Calculated properties

crystal  space group  method  bulk modulus B0 [GPa]  lab value
NaCuO2  Pnnm  r²SCAN+U  74  -
YCuO2  P2/c  r2SCAN  129  -
Rb2LiCu5Se6  P-4m2  r2SCAN  50  -
Ca8Pd  Fm-3m  r2SCAN  20  -
TaW  Cmmm  r2SCAN  254  -
TlAlO3  Pnma  r2SCAN  201  -
W4FeB4  Amm2  r2SCAN  342  -
Nb8MoC9  I4/mmm  r2SCAN  312  -
SrCa3Sb4S8F4  P1  r²SCAN+rVV10  30  -
HfNb2Sn  P42/mmc  r2SCAN  143  -
Sc3C4  Immm  r2SCAN  139  Sc3C4 (P4/mnc): bulk modulus = 144 GPa
ZnTeO3  Pnma  r2SCAN  82  -
LiAuTl  P63/mmc  r2SCAN  54  -
K2Hg3Cd3Po4Te3  P3  r²SCAN+rVV10  29  -
PbTi2O5  Pbam  r2SCAN  145  -
Sc2SeS2  Immm  r²SCAN+rVV10  62  -